| Formula | Symmetry | System | Theory | Remark | Average volume per atom [A^3/atom] | experiment |
|---|---|---|---|---|---|---|
| CsSb2Se4 | No. 2 | ε_biax = +3% in the (001) plane | MACE-MPA-0+D3(BJ) (machine-learned potential) | - | 31.5 | - |
| ordered Hf0.75Zr0.25N | No. 44 | -2% strain applied along the [010] axis | r²SCAN | - | 11.5 | - |
| CeZr | No. 166 | - | GGA-PBEsol | - | 23.9 | - |
| Cs2CuCrF6 | No. 139 | - | PBE+U | - | 18.2 | - |
| MgCdZn2O4 | No. 1 | - | LDA | - | 13.1 | - |
| fcc iron | - | - | r²SCAN | not the ground state; doubtful | 12.1 | volume = 11.89 Å³/atom (diffraction) |
| ZnIn2Te4 (zinc indium telluride) | No. 82 | ε_biax = -1.6% in the (001) plane | PBE+D3 | - | 33.2 | - |
| rock-salt YAs | Fm-3m | -2.25% uniaxial strain along [001] | GGA-PBE | - | 24.3 | unstrained YAs (Fm-3m): volume = 24.21 Å³/atom (diffraction) |
| SnSiO4 | C2221 | - | SevenNet-l3i5+D3(BJ) (machine-learned potential) | - | 15.3 | - |
| BaPbHf2O6 | No. 25 | +1.6% strain applied along the [001] axis | GGA-PBE | - | 14.9 | - |
| Rb3CrBr6 | I4/mmm | at 4 GPa | AM05 | - | 33.7 | - |
| Co2PdSi6 | No. 164 | - | GGA-PBEsol | - | 13.5 | - |
| cubic perovskite PTO | - | 5 GPa | GGA-PBEsol | - | 11.7 | PbTiO3 (P4mm) at ambient pressure: volume = 12.68 Å³/atom (298 K, diffraction) |
| Mg3Mn3Al7 | No. 194 | - | GGA-PBE | - | 16.2 | - |
| Ga4Al4As7Sb | No. 6 | - | PET-OMAD-S (machine-learned potential) | - | 23.5 | - |
| TiTe (titanium monotelluride) | No. 216 | - | SevenNet-0 (machine-learned potential) | - | 32.5 | TiTe (P63/mmc): volume = 20.34 Å³/atom (diffraction) |
| orthorhombic indium monosulfide | No. 58 | - | PET-OMAD-S (machine-learned potential) | - | 23.1 | volume = 23.29 Å³/atom (diffraction) |
| ordered In0.5Al0.5N | No. 166 | ε_biax = +0.5% in the (0001) plane | CHGNet 0.3.0+D3(BJ) (machine-learned potential) | - | 10.6 | - |
| Sb2Te3 (antimony(III) telluride) | No. 166 | 6 GPa | r²SCAN+D3(BJ) | - | 28.9 | Sb2Te3 (R-3m) at ambient pressure: volume = 31.97 Å³/atom (302 K, diffraction) |
| rock-salt lanthanum arsenide | - | - | PET-OMAD-S (machine-learned potential) | - | 28.9 | volume = 28.72 Å³/atom (diffraction) |
| SnHfO2S | No. 123 | - | AM05 | - | 16.9 | - |
| La2Mg3Cd5 | Amm2 | - | vdW-DF-C09 | - | 25.1 | - |
| tetragonal germania | - | - | r²SCAN | - | 9.3 | volume = 9.22 Å³/atom (diffraction) |
| CsCl-type CuZr | - | ε_biax = +1.5% in the (111) plane | PET-OMat-S (machine-learned potential) | - | 17.7 | - |